{"formula": "hexagonal Gd2O3", "sg": "P-3m1", "xc": "rigid-ion Morse (force field)", "cell volume per atom [Å^3/atom]": 15, "lab value": "Gd2O3 (Ia-3): volume 15.70 Å³/atom (diffraction)"}
{"formula": "La₉Pd₅Pt", "sg": "P1", "xc": "GGA-PBEsol", "cell volume per atom [Å^3/atom]": 27}